Simulation summary

When MoAl6 (No. 63) is calculated with r²SCAN, the volume is 16.6 A^3/atom. We ran r²SCAN+rVV10 on YNiBi (P4/nmm) and found that its volume is 22.0 A^3/atom. We ran r²SCAN+rVV10 on Ni5GeTe2 (No. 139) and found that its volume is 15.9 A^3/atom. When Ba3AlP3 (No. 64) is calculated with r²SCAN+rVV10, the volume is 30.2 A^3/atom. Experiment gives it a volume of 30.23 Å³/atom (200 K, diffraction). We ran r²SCAN+rVV10 on KI (P63/mmc) and found that its volume is 43.4 A^3/atom. Experimentally, KI (Fm-3m) has a volume of 44.09 Å³/atom (diffraction). We ran r²SCAN on D011 nickel trialuminide and found that its volume is 14.3 A^3/atom. When Li3CuO2 (No. 72) is calculated with rev-vdW-DF2, the volume is 9.3 A^3/atom. When layered LiRhO2 is calculated with r²SCAN+rVV10, the volume is 9.3 A^3/atom. We ran GGA-PBE on HgInAsSe (No. 115) and found that its volume is 30.4 A^3/atom. We ran r²SCAN on ThZrO4 (R-3m) and found that its volume is 12.8 A^3/atom. We ran vdW-DF-cx on zirconium triselenide (No. 11) and found that its volume is 23.3 A^3/atom. Experiment gives ZrSe3 (P21/m) a volume of 23.74 Å³/atom (diffraction). When PdNb2Se6 (No. 12) is calculated with r²SCAN+rVV10, the volume is 22.8 A^3/atom. We ran r²SCAN on PbZrO3 (Ima2) and found that its volume is 14.3 A^3/atom. Experiment gives PbZrO3 (Pbam) a volume of 14.25 Å³/atom (300 K, diffraction). When RbGeBr3 (Pc) is calculated with r²SCAN+rVV10, the volume is 33.9 A^3/atom. Experiment gives RbGeBr3 (Pna21) a volume of 34.80 Å³/atom (diffraction). We ran r²SCAN on orthorhombic dicobalt phosphide and found that its volume is 10.6 A^3/atom. Measurements on it find a volume of 10.92 Å³/atom (diffraction). We ran r²SCAN on NbSe2Cl2 (No. 12) and found that its volume is 25.0 A^3/atom. Measurements on NbSe2Cl2 (P-1) find a volume of 23.68 Å³/atom (diffraction).